Simulation summary

Sn<sub>2</sub>MnO<sub>2</sub>Cl<sub>2</sub> (C2/m) | vdW-DF-cx (remark: not the ground state) | total magnetic moment per atom 0.71 μB/atom
AlKTe<sub>2</sub> (C2/c) | r²SCAN | Voigt–Reuss–Hill shear modulus 6.98 GPa | Hill Young's modulus E<sub>H</sub> 17.92 GPa | Poisson's ratio (Voigt–Reuss–Hill average) 0.284 | longitudinal sound speed in the polycrystalline material 2.543 km s⁻¹ | shear sound speed (polycrystalline) 1.396 km s⁻¹ | θ<sub>D</sub> from elastic constants 138.8 K
Ni<sub>5</sub>AuSe<sub>8</sub> (I-4m2) | GGA-PBEsol | DOS near E<sub>F</sub> (about ±0.4 eV) 0.615 states/eV per atom
Sn<sub>2</sub>Ca<sub>6</sub>O (Fm-3m), (111) surface plane, 16.9 Å thick layer | r²SCAN | mean NN distance 2.636 Å | film thickness measured between the outermost atomic centers 14.15 Å | shortest interatomic distance 2.398 Å
HfNb2AlC2 (P63/mmc) | r2SCAN+rVV10 | DOS near E<sub>F</sub> (about ±0.4 eV) 0.280 states/eV per atom
PtSn<sub>4</sub>S<sub>10</sub> (C2/m), two-dimensional (2D) nanosheet, 2 ML | rev-vdW-DF2 | hole effective mass (harmonic mean over directions) 1.222 m_e
TiZrMg<sub>2</sub>O<sub>6</sub> (R3) | SevenNet-0+D3(BJ) (machine-learned potential) | ΔH<sub>f</sub> -3.09 eV per atom
CuCa<sub>2</sub>N<sub>2</sub> (I4/mmm), neutral N-on-Cu antisite, cell size N<sub>atoms</sub> = 25 | GGA-PBEsol (remark: doubtful: the average over energy may be far from the value at the Fermi level itself, and can even change the other way) | DOS near E<sub>F</sub> (about ±0.4 eV) 0.361 states/eV per atom
Ba<sub>5</sub>Ge<sub>2</sub>Bi (Fmmm), Al dopant on a Ge site, 1 of 8 replaced | GGA-PBEsol | DOS near E<sub>F</sub> (about ±0.4 eV) 0.639 states/eV per atom
Cu2MnGaSe4 (I-42m), neutral Cu-on-Mn antisite, 32-atom cell, from the pure elements | MACE-MPA-0 (machine-learned potential) | E<sub>form</sub> 0.68 eV
calcium-intercalated graphite (CaC<sub>6</sub>), (10-10) surface plane, 3.7 Å thick layer | v2-sregTM | theoretical band gap 0.00 eV [measured: bulk CaC6 (R-3m): band gap = 0 eV (a metal, no gap)]
IrBaAs<sub>2</sub> (Cmcm), (001) surface plane, 9.0 Å thick layer | GGA-PBEsol | surface energy 0.76 J/m²
delafossite AlAgO<sub>2</sub> (R-3m), Te dopant on an Ag site, x_Te = 25% | r²SCAN | theoretical largest energy gap near the Fermi level 1.527 eV | theoretical electronic gap between occupied and empty levels 0.000 eV [measured: undoped AlAgO2 (3-layer polytype, R-3m): band gap = 3.2 eV (powder, diffuse reflectance)]
Al2BNAsP (Cm) | LAK (remark: doubtful: it includes the strain energy of another functional's geometry) | formation energy referenced to the Cm phases of Al<sub>2</sub>BNP<sub>2</sub> and Al<sub>2</sub>BNAs<sub>2</sub> -7.551 meV atom⁻¹
Al<sub>7</sub>CuNiPt<sub>3</sub> (Amm2), neutral Pt monovacancy (next to 7 Al and 1 Ni), cell size N<sub>atoms</sub> = 24 | WC | DOS near E<sub>F</sub> (about ±0.4 eV) 0.409 states/eV per atom
Mn<sub>4</sub>MoV (F-43m), neutral vanadium-on-Mo antisite, cell size N<sub>atoms</sub> = 24 | MGGAC | DOS near E<sub>F</sub> (about ±0.4 eV) 1.321 states/eV per atom
CuCs<sub>2</sub>BrCl<sub>6</sub> (I4/mmm), (100) surface plane, 15.0 Å thick layer | PET-OMAD-S (machine-learned potential) | surface energy 0.09 J/m²
Nb<sub>2</sub>C (P-3m1), Ag dopant on a Nb site, 1 of 18 replaced | r²SCAN | substitution energy 3.07 eV
InAu2Sb (P4/mmm), (110) surface, 5.6 Å film | r²SCAN | mean NN distance 2.787 Å | film thickness measured between the outermost atomic centers 2.926 Å | shortest interatomic distance 2.739 Å
ZrNb4CrC6 (P2/m), neutral Zr-on-Nb antisite (site 2 of 2), 24-atom cell, from the pure elements | GGA-PBEsol (remark: not the ground state) | E<sub>form</sub> -0.37 eV
PtTiSi<sub>2</sub> (Pmn2<sub>1</sub>) | PBEsol+DMFT | theoretical band gap 0.00 eV
cubic Laves phase Mo<sub>2</sub>Hf, neutral Hf monovacancy, cell size N<sub>atoms</sub> = 24 | GGA-PBEsol | DOS near E<sub>F</sub> (about ±0.4 eV) 0.789 states/eV per atom
Ti<sub>2</sub>Zr<sub>2</sub>HfN<sub>5</sub> (I4mm), (110) surface plane, 6.6 Å thick layer | r²SCAN (remark: doubtful: it includes the strain energy of another functional's geometry) | surface energy 1.45 J/m²
SnTeS<sub>4</sub>, Bi dopant on a Sn site in a sheet, 1 of 12 replaced | r²SCAN | largest local magnetic moment (spin contribution) 0.053 μ_B